Calculated properties

1. SnGeSi2O8 [C2]: DFT-PBE electron effective mass m* 0.64 m_0
2. InScZnO$_4$ [#160], under biaxial strain of +0.8% in the (11$\bar{2}$0) plane: DFT-PBE theoretical bandgap energy 1.76 eV
3. TaWSi$_4$ [#65]: DFT-r2SCAN lowest ω$_{opt}$(Γ) (< 0 if imaginary) 147.4 cm^-1
4. SnSiC$_2$ [#156], P3m1 chemical order, 12% hetero-pairs: DFT-PBE (remark: doubtful: it includes the strain energy of another functional's geometry) energy relative to the P3m1 ordering with 25% unlike pairs 6.788 meV atom⁻¹
5. high quartz (SiO$_2$): GW (G0W0 from PBE) theoretical min. direct gap 8.853 eV [measured: SiO2 (P42/mnm): optical gap = 8.75 eV (single crystal, 290 K, optical absorption threshold)]
6. R8 Si [R-3], at 5 GPa: SCC-DFTB (tight binding) (remark: without LO-TO splitting) highest-frequency Γ mode without LO–TO splitting 504 cm^-1 [measured: Si (diamond, Fd-3m) at ambient pressure: highest zone-centre phonon = 519.5 cm⁻¹ (Raman)]
7. MgZnGeO$_4$ [#24]: MACE-MPA-0 (machine-learned potential) incompressibility 104 GPa
8. K$_5$CuSb$_2$ [#166], under biaxial strain of -2.4% in the (0001) plane: DFT (LDA) E$_{strain}$ 6.546 meV atom⁻¹, mean in-plane stress (negative in compression) -1.413 GPa